We ran DFT-LDA on an isolated sheet of trigonal ZrSSe (P3m1, trigonal) (2-layer stack) and found that its calculated band gap is 0.59 eV. Measurements on bulk ZrSSe (alloy, P-3m1) find a band gap of 1.32 eV (optical absorption).
When monoclinic PtCu5 (C2/m, monoclinic) is calculated with r²SCAN, the lattice constant a is 10.75 Å, the lattice constant b is 2.692 Å, the lattice constant c is 5.231 Å, the density is 11.60 g/cm³, the mean distance to the nearest neighbour is 2.522 Å and the β of the conventional cell is 104.0 °.
When an Au atom occupying a Zn lattice site in cubic ZnN2O6 (Pa-3, cubic) (1/4 substitution) is calculated with GGA-PBEsol, the net spin moment of the cell is 1 μB and the largest spin moment on one atom is 0.511 μB.
When the (10-10) surface of AuAgSn2 (P-3m1) (3.7 Å film) is calculated with PET-MAD-S 1.6 (machine-learned potential), the surface energy is 0.55 J/m².
When an isolated sheet of β-InSe (P6_3/mmc, hexagonal) (1-layer slab) is calculated with r2SCAN+D3(BJ)-ATM+SOC, the cleavage energy is 0.21 J/m².
We ran GGA-PBEsol on the (11-20) surface plane of trigonal In2GaP2As (P3m1, trigonal) (8.2 Å thick film) and found that its ionization potential is 5.14 eV.
When a sheet of HfSSe (P3m1) (5 layers) is calculated with HSE06@PBE, the electron affinity is 4.72 eV.
We ran r²SCAN on an isolated sheet of trigonal WSSe (P-3m1, trigonal) (1-layer slab) (remark: doubtful) and found that its ionization potential is 6.01 eV.
When the (0001) surface of beta-Ge3N4 (P63/m) (6.2 Å film) is calculated with PBE0@PBE, the calculated band gap is 2.85 eV.
We ran r2SCAN+rVV10 on ε-GaSe and found that its calculated smallest direct gap is 1.204 eV. Measurements on it find a smallest direct gap of 2.13 eV (10 K, quoted from Cingolani 1988).
When the (11-20) surface of Al2PSb (R3m) (12.4 Å film) is calculated with GGA-PBE, the electron affinity is 4.23 eV.
We ran GGA-PBE on a thin (101)-oriented layer of NiFe (~10 Å thick ({111} of the parent cubic lattice), outermost Fe replaced by Al) and found that its density of states within about 0.2 eV of the Fermi level is 0.640 states/eV per atom, its spin polarisation near the Fermi level is -26.17 % and its largest spin moment on one atom is 2.678 μB.
When a neutral Sn monovacancy in tetragonal TiSnS4 (I-4, tetragonal) (30-site supercell, all Δμ = 0 relative to the elemental phases) is calculated with AM05 (remark: doubtful: it includes the strain energy of another functional's geometry), the formation energy is 1.80 eV.
When rhombohedral ordered GeTe0.75Se0.25 (R3m, rhombohedral) is calculated with DFT-LDA, the formation energy is -0.09 eV per atom.
We ran GGA-PBE on tetragonal ordered GaP0.25As0.5Sb0.25 (P-42m, tetragonal) and found that its lattice constant a is 5.813 Å, its lattice constant c is 5.797 Å, its density is 4.930 g/cm³, its mean distance to the nearest neighbour is 2.477 Å and its mean distance from Ga to its 4 nearest neighbours is 2.516 Å.
When an isolated sheet of rhombohedral ordered In0.5Ga0.5S (R3m, rhombohedral) (4-layer stack) is calculated with HSE06@PBE, the calculated band gap is 1.54 eV.
When the (010) surface of WMo4 (Fmmm) (4.4 Å film) is calculated with GGA-PBE (remark: doubtful: it includes the strain energy of another functional's geometry), the surface energy is 2.86 J/m².
We ran PBE+D3(BJ) on a neutral P interstitial in cubic AlB3P4 (P-43m, cubic) (cell size N_atoms = 32) and found that its net spin moment of the cell is 1 μB and its largest spin moment on one atom is 0.245 μB.
When tetragonal Li4NH (I4_1/a, tetragonal) is calculated with GGA-PBEsol, the volume is 9.5 Å³ per atom. In experiments on it, the volume is 9.79 Å³/atom (293 K, diffraction).
When the (001) surface of NiAl2 (Immm) (16.0 Å film) is calculated with DFT-LDA, the density of states within about 0.2 eV of the Fermi level is 0.440 states/eV per atom.
When a neutral Sn-on-Zn antisite defect (site 2 of 2) in rhombohedral ordered ZnSn0.5Ge0.5O3 (R3, rhombohedral) (cell size N_atoms = 40) is calculated with HSE06@PBE, the calculated widest gap near the Fermi level is 2.527 eV and the calculated gap between filled and empty levels is 0.807 eV.
When orthorhombic Ta2NbSi6 (C222, orthorhombic) is calculated with GGA-PBEsol (remark: doubtful: it includes the strain energy of another functional's geometry), the formation energy is -0.60 eV per atom.
When ZnCd3Te4 (P-43m) is calculated with PW91, the calculated band gap is 0.77 eV.
When the (001) surface plane of B20 CoGe (9.3 Å thick film) is calculated with WC, the work function is 4.58 eV.